Computed values

When hexagonal WB4 [P63/mmc] is calculated with rVV10, the formation energy per atom is -0.2 eV atom⁻¹. We ran DFT-PBE on orthorhombic CoB [Pnma] and found that its formation energy per atom is -0.4 eV atom⁻¹. When zircon-type HoPO4 is calculated with HSEsol (remark: 4f levels left out), the calculated Eg is 8.1 eV. Measurements on TiMgLa2O6 (P21/c) find a volume of 12.10 Å³/atom (diffraction). When double perovskite TiMgLa2O6 is calculated with optB86b-vdW, the cell volume per atom is 12 Å^3/atom.